{"formula": "wurtzite GaN with 16.7% Ca and 16.7% Sn on the cation sublattice", "case": "0 GPa, Ga32Ca8Sn8N48 quasirandom supercell, single configuration", "xc": "r²SCAN+rVV10", "remark": "the same calculation in HSE06 missed its lab check", "computed energy band gap (counting any defect levels) [eV]": 0.78}
{"formula": "wurtzite AlN doped with B (8.33% of all cation sites), with the dopants filling adjacent c-planes in sequence", "case": "fully relaxed Al44B4N48 supercell", "xc": "HSE06", "remark": "this method missed its lab check", "computed energy band gap (counting any defect levels) [eV]": 4.95}
{"formula": "antipolar orthorhombic (Pbca) Hf0.5Zr0.5O2 doped with 6.25 cat.% Ge", "case": "-3% biaxial strain relative to the polar phase's (001) plane, lowest-energy orientation for this phase, one Hf15Zr15Ge2O64 SQS cell", "xc": "HSE06 on r²SCAN+rVV10 geometries", "remark": "not checked against measurements", "computed energy band gap (counting any defect levels) [eV]": 5.08}
{"formula": "polar orthorhombic (Pca21) Hf0.5Zr0.5O2 with Ce on 9.38% of the cation sites", "case": "stress-free, one SQS (Zr15Hf14Ce3O64), homogeneous switching, polar layers become spacers and spacers become polar", "xc": "HSE06 on r²SCAN+rVV10 geometries", "remark": "another path to the same state is lower", "computed energy band gap (at the transition state) [eV]": 4.08}
{"formula": "Ruddlesden-Popper Ca3Ti2O7", "experimental value": "band gap 3.94 eV (single crystal, 300 K, optical absorption)", "xc": "HSE06 on r²SCAN+rVV10 geometries", "computed energy band gap [eV]": 4.11}
{"formula": "anatase TiO2 with 1 Si for Ti in 8 formula units", "case": "(101) film at +2% biaxial strain, space group Cm", "xc": "LDA", "remark": "not checked against measurements", "computed energy band gap [eV]": 1.84}
{"formula": "tetragonal polymorph of HfO2 (P42/nmc) with 6.25% of its cation sites taken by La and 6.25% by Ta", "case": "-2% biaxial strain relative to the polar phase's (001) plane, lowest-energy orientation for this phase, one Hf28La2Ta2O64 SQS cell", "xc": "HSE06 on r²SCAN+rVV10 geometries", "remark": "not checked against measurements; the tetragonal cell is distorted, and is tetragonal only on average", "computed energy band gap (counting any defect levels) [eV]": 5.57}
{"formula": "Hf-doped wurtzite GaN with Hf on 18.8% of cation sites and charge-compensating vacancies on 6.25% of cation sites", "case": "0 GPa, Ga36Hf9N48 quasirandom supercell, single configuration", "xc": "PBEsol", "remark": "the same calculation in HSE06 missed its lab check", "computed energy band gap (counting any defect levels) [eV]": 0.86}
{"formula": "Lu-doped antipolar orthorhombic Pbca HfO2 with 18.8% Lu on the cation sites and 4.69% charge-compensating O vacancies on the O sites", "case": "0 GPa, Hf26Lu6O61 quasirandom supercell, single configuration", "xc": "PBEsol", "remark": "not checked against measurements", "computed energy band gap (counting any defect levels) [eV]": 4.03}
{"formula": "polar o-ZrO2 with 3.12% of the cations replaced by Zn and 1.56% of the O sites left vacant as compensation", "case": "0 GPa, Zr31ZnO63 quasirandom supercell, single configuration", "xc": "LDA", "remark": "not checked against measurements", "computed energy band gap (counting any defect levels) [eV]": 3.44}
{"formula": "(11-20) 180° domain wall in wurtzite ZnO", "case": "inversion domain boundary of armchair type, -3% equibiaxial strain ⊥ c", "xc": "HSE06 on r²SCAN+rVV10 geometries", "remark": "not checked against measurements; small changes of the gap are unreliable", "computed energy band gap (of a single domain, on the supercell's k-mesh) [eV]": 2.50, "computed energy band gap (with the walls, on the supercell's k-mesh) [eV]": 2.52, "ΔEv (relative to single domain) [eV]": 0.04, "ΔEc relative to a single domain [eV]": 0.06}
{"formula": "orthorhombic Pca2₁ Hf0.5Zr0.5O2", "case": "(111) thin film, -3% epitaxial strain, one Hf16Zr16O64 SQS supercell, lowest unconstrained path found for ferroelectric switching of 32 f.u.", "xc": "HSE06 on r²SCAN+rVV10 geometries", "computed energy band gap (at the transition state) [eV]": 5.80}